First-principles data

Within PET-OMat-S (machine-learned potential), MoNiCu (No. 156) is found to have an elastic stiffness c11 of 225.2 GPa, an elastic stiffness c12 of 201.7 GPa, an elastic stiffness c13 of 110.7 GPa, an elastic stiffness c33 of 308.2 GPa and an elastic stiffness c44 of 65.94 GPa.
ε-TiH2 (I4/mmm) (-1% biaxial strain in the (110) plane) was studied in revPBE, where its lowest Γ-point phonon frequency excluding acoustic modes (imaginary reported as negative) equals 1067 1/cm.
AlN (No. 225) was studied in GW (G0W0@PBE), where its computed direct gap E_g,dir equals 7.048 eV. Experimentally, AlN (F-43m) has a smallest direct gap of 5.93 eV (film, spectroscopic ellipsometry).
Within DFT (PBEsol), Ru3NiSi4 (Pm) (-3.6% biaxial strain in the (100) plane, other dimensions held) is found to have a computed electronic band gap of 0.00 eV.
CdZn3S4 (P3m1) (+6.75% shear strain between [0001] and [11-20]) was studied in Stillinger-Weber (force field), where its total energy per atom referenced to zero strain equals 8.266 meV atom⁻¹ and its τ equals 1.960 GPa.
PbZrO3 (No. 38) (-1.6% (001) biaxial strain) was studied in r2SCAN meta-GGA, where its average volume per atom equals 14.4 Å³/atom. When unstrained PbZrO3 (Amm2) is measured, the volume is 14.36 Å³/atom (diffraction).
Within DFT (PBEsol), Ba2SrTi3O9 (No. 65) (10 GPa) is found to have an average volume per atom of 11.7 Å³/atom.
Within MACE-MPA-0+D3(BJ) (machine-learned potential), In8Se5S3 (No. 156) is found to have an average volume per atom of 29.1 Å³/atom.
Within r2SCAN meta-GGA, zinc-blende AlAs (F-43m) (+4.5% uniaxial strain along [001]) is found to have a total energy per atom referenced to zero strain of 12.25 meV atom⁻¹ and a uniaxial stress (tension positive) of 3.997 GPa.
Within DFT (PBEsol), PdNiSi (No. 189) (remark: doubtful: it includes the strain energy of another functional's geometry) is found to have an E_f of -0.69 eV/atom.
ZrTi3Si4 (No. 25) was studied in DFT-LDA, where its density of states within about 0.2 eV of the Fermi energy equals 0.495 states/eV per atom.
NaSbN2 (No. 166) was studied in DFT-LDA, where its computed electronic band gap equals 1.57 eV.
NiCu2Al (No. 65) was studied in DFT (PBE), where its a-axis length equals 5.082 Å, its unit-cell parameter b equals 7.128 Å, its lattice parameter c equals 2.714 Å, its crystal density equals 7.189 g cm⁻³ and its mean distance to the closest neighbouring atom equals 2.541 Å.
Within DFT (PBEsol), chalcopyrite AgGaSe2 (I-42d) is found to have an average volume per atom of 24.3 Å³/atom. In the lab, it shows a volume of 24.42 Å³/atom (diffraction).
Within vdW-DF, Ba2CaWO6 (No. 87) (-4.5% (110) biaxial strain) is found to have an average volume per atom of 14.8 Å³/atom. When unstrained Ba2CaWO6 (I4/m) is measured, the volume is 14.76 Å³/atom (diffraction).
Mg3Zn5O8 (No. 156) was studied in DFT (PBE) (remark: doubtful: it includes the strain energy of another functional's geometry), where its E_f equals -1.81 eV/atom.
ScBiAl2O6 (P4/mmm) was studied in MACE-MPA-0 (machine-learned potential) (remark: without LO-TO splitting), where its highest-frequency Γ mode without LO–TO splitting equals 848 1/cm.
Within DFT (PBE), LiBiTiSnO6 (No. 146) (uniaxial [11-20] strain of +2.25%) is found to have an electron effective mass of 1.78 m_e.
BaCaTi2O6 (No. 99) was studied in WC (remark: doubtful: it relaxed to a cell whose proportions differ from the given one's by over 8%), where its electron effective mass equals 0.60 m_e.
Ti5SnN6 (No. 12) was studied in DFT-LDA, where its density of states within about 0.4 eV of the Fermi energy equals 0.443 states/eV per atom.
LiRhSc2 (No. 225) was studied in r2SCAN meta-GGA, where its E_f equals -0.57 eV/atom.
Within HSEsol, CrSBr (No. 59) (2 GPa) is found to have a net magnetic moment μ of 1.00 Bohr magnetons per atom. Measurements on CrSBr (orthorhombic layered van der Waals, Pmmn) at ambient pressure find a saturation moment per atom of 0.9167 μB (single crystal, in a saturating field, magnetization).
GeHfO3 (No. 221) (3 GPa) was studied in MACE-MPA-0 (machine-learned potential), where its average volume per atom equals 13.6 Å³/atom.
Within SevenNet-0 (machine-learned potential), Li3Co2ZnO6 (C2/m) (remark: without LO-TO splitting) is found to have a highest-frequency Γ mode without LO–TO splitting of 444 1/cm.
AuAgGa4 (No. 31) was studied in PBE+D4 (remark: doubtful: the average over energy may be far from the value at the Fermi level itself, and can even change the other way), where its density of states within about 0.4 eV of the Fermi energy equals 0.328 states/eV per atom.
Within PET-MAD-S 1.6 (machine-learned potential), YCd2Ge2 (P-3m1) is found to have an elastic stiffness c44 of 23.59 GPa, a VRH Poisson's ratio of 0.299, a polycrystalline longitudinal sound velocity of 4.010 km s⁻¹, an aggregate shear-wave velocity V_S of 2.148 km s⁻¹ and a Debye temperature derived from elastic moduli of 250.4 K.
Within r2SCAN meta-GGA, Pb10S9Se (No. 12) (remark: doubtful) is found to have a hole effective mass (harmonic mean over directions) of 0.149 m_e.
Bi2FeAlO6 (No. 146) (+1.5% (0001) biaxial strain) was studied in DFT-LDA, where its computed electronic band gap equals 0.98 eV.
Sn2S2SeTe (No. 156) was studied in DFT-LDA, where its bulk modulus K equals 39 GPa.
Within DFT (PBE), HfNiGe (F-43m) (+1% biaxial strain in the (001) plane) is found to have a total energy per atom referenced to zero strain of 2.679 meV atom⁻¹ and a direction-averaged in-plane stress σ_ip (positive for tension) of 2.627 GPa.
Sn2ZrS5Se (P3m1) was studied in DFT-LDA, where its electron effective mass equals 0.55 m_e.
Ca5MnAl4Ge5 (No. 156) was studied in DFT (PBE), where its average volume per atom equals 22.9 Å³/atom.